DFT results

HSE06@PBE predicts that a sheet of GaSe (P-6m2) (4 layers) has a calculated bandgap energy of 1.78 eV. Experiment gives GaSe (single tetralayer (Se-Ga-Ga-Se), P-6m2) an optical gap of 3.3 eV (monolayer, cathodoluminescence). r²SCAN+rVV10 predicts that the (110) facet of TiZrCN (No. 123) (6.7 Å film) has a calculated bandgap energy of 0.00 eV. GGA-PBE gives the (101) facet of Ca3Cu2O4Cl2 (No. 139) (3.8 Å film) a calculated bandgap energy of 0.00 eV. Measurements on bulk Ca3Cu2O4Cl2 (I4/mmm) find a band gap of 1.4 eV (single crystal, 77 K, scanning tunnelling spectroscopy). GGA-PBE predicts that the (11-20) facet of Na3Cl2Br (No. 187) (6.0 Å film) has a calculated bandgap energy of 4.00 eV. r²SCAN predicts that the (110) facet of TiTaSi4 (titanium tantalum silicide) (No. 22) (6.2 Å film) has a calculated bandgap energy of 0.00 eV. optB88-vdW predicts that β-SrSi2 (I41/amd) has a calculated bandgap energy of 0.00 eV. When SrSi2 (P4332) is measured, the band gap is 0.04 eV (polycrystal, electrical transport). GGA-PBEsol predicts that the (010) facet of intermetallic PtCuSn2 (No. 58) (10.5 Å film) has a calculated bandgap energy of 0.00 eV. GGA-PBE predicts that the (100) facet of intermetallic NiFe (No. 12) (16.2 Å film) has a calculated bandgap energy of 0.00 eV. GGA-PBEsol gives a sheet of WMo2S6 (Cm) (1 layer) a calculated bandgap energy of 1.81 eV. vdW-DF2 gives La2Zn6Sn2Ge (lanthanum zinc tin germanide) (No. 38) a calculated bandgap energy of 0.00 eV. HSE gives BaTe2O6 (No. 63) a calculated bandgap energy of 3.21 eV. GGA-PBEsol predicts that bct Si (No. 139) has a calculated bandgap energy of 0.15 eV. When Si (phase not stated) is measured, the band gap is 1.17 eV (minimum gap). LDA predicts that a sheet of α-SnO (P4/nmm) (1 layer) has a calculated bandgap energy of 2.93 eV. Experiment gives SnO (P4/nmm) an optical gap of 4.2 eV (nanostructure, 1 layer, electron energy-loss onset). PBE0@PBE predicts that a sheet of Hf2Se3S (Cm) (3 layers) has a calculated bandgap energy of 1.87 eV. Experimentally, bulk Hf2Se3S (alloy, P-3m1) has a band gap of 1.35 eV (300 K, optical absorption edge). GGA-PBEsol gives Y6Cd2AlGaS14 (No. 143) a calculated bandgap energy of 2.10 eV. PBE+D3(BJ) predicts that the (010) facet of Al4P3As (No. 8) (9.8 Å film) has a calculated bandgap energy of 0.92 eV. GGA-PBEsol predicts that the (10-10) facet of intermetallic AuZn (No. 194) (3.4 Å film) has a calculated bandgap energy of 0.00 eV. Measurements on bulk AuZn (CsCl type, Pm-3m) find a band gap of 0 eV (a metal, no gap). r²SCAN predicts that the (010) surface of GeSc2SeTe3 (Imm2) (8.7 Å film) has a calculated bandgap energy of 0.44 eV. HSE06@PBE predicts that the (100) surface of Ga3P2As (I-4m2) (7.8 Å film) has a calculated bandgap energy of 1.74 eV. HSE06@PBE gives Cd6Te3S2Se (No. 8) a calculated bandgap energy of 1.24 eV. vdW-DF-cx gives wurtzite AlP (No. 186) a calculated bandgap energy of 1.91 eV. Experimentally, AlP (F-43m) has a band gap of 2.45 eV (300 K, indirect absorption edge). HSE predicts that the (001) surface of CdSbS2Cl (Pnma) (19.2 Å film) has a calculated bandgap energy of 1.64 eV. GGA-PBE predicts that the (110) facet of intermetallic TiTaRuCo (No. 99) (8.7 Å film) has a calculated bandgap energy of 0.00 eV. PW91 predicts that a 2D sheet of MgCdCl4 (magnesium cadmium chloride) has a calculated bandgap energy of 4.29 eV.